ZnZrSb$_{2}$ (#160) by DFT-PBE → computed smallest valence-to-conduction band gap at the same k-point 0.903 eV
cubic diamond (C) by PBE0 → computed smallest valence-to-conduction band gap at the same k-point 7.708 eV [measured: smallest direct gap = 7.4 eV (diamond, 298 K)]
GeSiO4 (Pc) by revPBE+D3(BJ) → computed smallest valence-to-conduction band gap at the same k-point 4.972 eV
InAlAsSb (R3m) by GW (G₀W₀@PBE) → computed smallest valence-to-conduction band gap at the same k-point 0.662 eV
half-Heusler ScNiBi by DFT (LDA) → computed smallest valence-to-conduction band gap at the same k-point 1.162 eV
CdZn$_{2}$S$_{3}$ (#156), -2.4% [1$\bar{1}$00] uniaxial strain by DFT-PBE → computed smallest valence-to-conduction band gap at the same k-point 1.307 eV
Ca2TiPbO6 (P4/mmm) by RPBE → computed smallest valence-to-conduction band gap at the same k-point 1.142 eV
ordered Ga$_{0.75}$Al$_{0.25}$Te$_{0.125}$Se$_{0.875}$ (#156), -0.5% (10$\bar{1}$0) biaxial strain by r²SCAN+D3(BJ) → computed smallest valence-to-conduction band gap at the same k-point 1.025 eV
ordered Sn$_{0.75}$Ge$_{0.25}$O$_{2}$ (#121) by HSE06@PBE → computed smallest valence-to-conduction band gap at the same k-point 2.282 eV
fluorite SiO$_{2}$ by DFT (LDA) → computed smallest valence-to-conduction band gap at the same k-point 1.844 eV [measured: SiO2 (P42/mnm): optical gap = 8.75 eV (single crystal, 290 K, optical absorption threshold)]
Al$_{4}$NPAs$_{2}$ (#8), -1.5% (001) biaxial strain by DFT-PBEsol (remark: doubtful: the gap is so narrow that the bands may be crossed or inverted) → computed smallest valence-to-conduction band gap at the same k-point 0.113 eV
BaPbTi$_{2}$O$_{6}$ (#225) by DFT-HSE06 → computed smallest valence-to-conduction band gap at the same k-point 3.224 eV
Zn$_{2}$HfGeO$_{6}$ (#146), lattice fixed to that of Zn$_{2}$HfSnO$_{6}$ by DFT-PBE → computed smallest valence-to-conduction band gap at the same k-point 2.708 eV
AgBiO$_{2}$ (#99), at 3 GPa by DFT-PBEsol (remark: doubtful: the gap is so narrow that the bands may be crossed or inverted) → computed smallest valence-to-conduction band gap at the same k-point 0.556 eV
MgZnO2 (R-3m), +0.8% biaxial strain in the (0001) plane by DFT-PBEsol → computed smallest valence-to-conduction band gap at the same k-point 2.827 eV [measured: MgZnO2 (alloy, P63mc): band gap = 4.5 eV (film)]
ordered In$_{0.5}$Ga$_{0.5}$P$_{0.5}$As$_{0.5}$ (#160) by revPBE (remark: doubtful: the gap is so narrow that the bands may be crossed or inverted) → computed smallest valence-to-conduction band gap at the same k-point 0.133 eV